Computed values

In4Se3S (P3m1) by GW (G0W0@PBE) → calculated lowest direct bandgap 0.964 eV
Ta2VC3 (Immm) by DFT-PBEsol → cell parameter a 3.079 Å, b-axis lattice constant 4.361 Å, c 9.213 Å, density 12.05 g cm⁻³, mean nearest-neighbour (NN) spacing 2.154 Å
indium gallium sulfide InGaS₂ (P3̄m1) by PBE+D3(BJ) → cell parameter a 3.723 Å, c 15.87 Å, density 4.334 g cm⁻³, mean nearest-neighbour (NN) spacing 2.442 Å, shortest center-to-vertex distance in the Ga coordination polyhedron 2.385 Å, distance from Ga to its farthest first-shell neighbor 2.626 Å
In3AlO6 (R3), +0.8% biaxial strain in the (0001) plane by SevenNet-l3i5 (machine-learned potential) → mean atomic volume 12.1 Å^3/atom
fcc thallium by rSCAN → D(E) averaged from about 0.2 eV below to about 0.2 eV above EF 0.512 states/eV per atom, average electron speed at the Fermi level 12.23 10⁵ m/s
HfW2TiSi8 (Amm2) by DFT-PBEsol → density 7.854 g cm⁻³, mean nearest-neighbour (NN) spacing 2.518 Å, cell parameter a 7.746 Å, b-axis lattice constant 3.431 Å, c 13.03 Å, average W-site bond length (10 nearest neighbors) 2.640 Å
NbCo2Ru (P4/mmm) by DFT-PBEsol → mean atomic volume 12.5 Å^3/atom
boron nitride (P6₃/mmc), (0001) in-plane biaxial strain of -1% by rVV10 → mean atomic volume 9.0 Å^3/atom; vs experimental value: unstrained BN (P63/mmc): volume 9.04 Å³/atom (diffraction)
Sc-Rh compound ScRh (Pm3̄m), in the unit cell of YRh by DFT-r2SCAN → bulk modulus B0 59 GPa
Si₆C₅Ge (Pmm2) by DFT-r2SCAN → cell parameter a 3.137 Å, b-axis lattice constant 9.814 Å, c 4.536 Å, density 3.581 g cm⁻³, mean nearest-neighbour (NN) spacing 1.932 Å
ZrSSe, sheet by DFT-PBEsol (remark: doubtful) → electron affinity 5.24 eV
Sn₃Ge₄Si₃ (Cm), (100) in-plane biaxial strain of -0.8% by DFT-PBE → distance from Sn to its farthest first-shell neighbor 2.670 Å, lattice strain Δd/d0 of the (100) planes 0.397 %
tungsten molybdenum nitride W₂Mo₃N₅ (P6̄m2), +1.6% [0001] uniaxial strain by MACE-MPA-0 (machine-learned potential) → mean atomic volume 10.0 Å^3/atom
Os4GeSi3 (R3), +3% biaxial strain in the (11-20) plane, other dimensions held by DFT-PBEsol → calculated lowest direct bandgap 0.398 eV
zirconium tin oxide ZrSnO₄ (Pnc2) by DFT (LDA) → effective mass of electrons 0.55 mₑ
Au-Al-Sn compound AuAlSn₂ (P3̄m1) by PET-MAD-S 1.6 (machine-learned potential) → c44 21.88 GPa, ν (Hill average) 0.353, vL (polycrystal) 3.467 km s⁻¹, transverse sound velocity vt of the polycrystalline aggregate 1.654 km s⁻¹, elastic Debye temperature θD 194.6 K
Ru-Co compound Ru₅Co (P6̄m2) by DFT-PBEsol (remark: doubtful) → D(E) averaged from about 0.2 eV below to about 0.2 eV above EF 0.900 states/eV per atom, highest spin magnetic moment among all atomic sites 1.163 μB
copper disulfide (Pa3̄), -1% [111] uniaxial strain by PET-OMat-S (machine-learned potential) → E(ε) − E(0) 0.491 meV/atom, axial stress under uniaxial loading (tensile positive) -0.964 GPa
wurtzite InP (P63mc) by vdW-DF-C09 → GH 29.47 GPa, VRH Young's modulus 76.67 GPa, c11 107.0 GPa, c12 47.98 GPa, c13 35.66 GPa; vs experimental value: InP (F-43m): shear modulus 34 GPa, Young's modulus 89 GPa
cadmium zinc lead oxide CdZnPbO₄ (Pmma) by DFT-PBE (remark: without LO-TO splitting) → highest phonon wavenumber at q = 0 (without LO–TO splitting) 557 cm^-1
Zn₄S₃Te (P3m1) by MACE-MPA-0 (machine-learned potential) → c44 19.60 GPa, ν (Hill average) 0.317, vL (polycrystal) 4.421 km s⁻¹, transverse sound velocity vt of the polycrystalline aggregate 2.290 km s⁻¹, elastic Debye temperature θD 271.0 K
tantalum silicide Ta₃Si (P4₂/n), -1.6% [001] uniaxial strain by PET-OMAD-S (machine-learned potential) → mean atomic volume 16.5 Å^3/atom
Fe-Pt-Pd-Ni compound Fe₃Pt₃Pd₂Ni₄ (Pmm2) by EAM (force field) (remark: without LO-TO splitting) → highest phonon wavenumber at q = 0 (without LO–TO splitting) 277 cm^-1
AlNO₄ (I4̄) by HSE06@PBE → calculated lowest direct bandgap 8.678 eV
Ta₂CSi (R3̄m) by PET-MAD-S 1.6 (machine-learned potential) → GH 81.54 GPa, VRH Young's modulus 216.2 GPa, c11 291.6 GPa, c12 133.1 GPa, c13 169.1 GPa, c33 355.4 GPa
magnesium zinc oxide MgZnO₂ (Pmc2₁), +2% axial strain along [100] at fixed cross-section by PET-OMat-S+D3(BJ) (machine-learned potential) (remark: without LO-TO splitting) → highest phonon wavenumber at q = 0 (without LO–TO splitting) 537 cm^-1
kochkarite (PbBi₄Te₇) by PBE+D3(BJ) → reciprocal of the direction-averaged inverse hole effective mass 0.075 mₑ
titanium dicarbide (P6/mmm), in the unit cell of TiB₂ by DFT-PBEsol → D(E) averaged from about 0.2 eV below to about 0.2 eV above EF 0.415 states/eV per atom, average electron speed at the Fermi level 6.552 10⁵ m/s
Al₈Se₅S₃ (P3m1) by r²SCAN+D3(BJ) → reciprocal of the direction-averaged inverse hole effective mass 0.578 mₑ
tantalum titanium silicide TaTiSi₂ (Cmmm) by PET-MAD-S 1.6 (machine-learned potential) (remark: without LO-TO splitting) → highest phonon wavenumber at q = 0 (without LO–TO splitting) 389 cm^-1
magnesium tin zinc selenide Mg₆SnZnSe₈ (C2/m), (001) in-plane biaxial strain of -2% by PBE+D3(BJ) → calculated lowest direct bandgap 1.334 eV
lutetium tantalate (P4̄m2) by DFT-PBE → density 10.11 g cm⁻³, mean nearest-neighbour (NN) spacing 2.085 Å, cell parameter a 3.575 Å, c 5.398 Å, average Lu-site bond length (4 nearest neighbors) 2.154 Å; vs experimental value: LuTaO4 (phase not stated): density 9.75 g/cm³